First-principles data

compound; symmetry; case; method; remark; highest phonon wavenumber at q = 0 (without LO–TO splitting) [1/cm]; experimental value
γ-indium monoselenide; -; +1.12% shear strain between [1-100] and [11-20]; vdW-DF2; without LO-TO splitting; 195; unstrained InSe (gamma (layered), R3m): highest zone-centre phonon 227 cm⁻¹ (Raman)
MgCuAl; Imma; at 15 GPa; r2SCAN; without LO-TO splitting; 540; -